Calculated properties

Within GLLB-SC, chalcopyrite AlAgS2 is found to have a theoretical band gap of 3.78 eV. Measurements on it find a band gap of 3.13 eV (single crystal, room-temperature gap).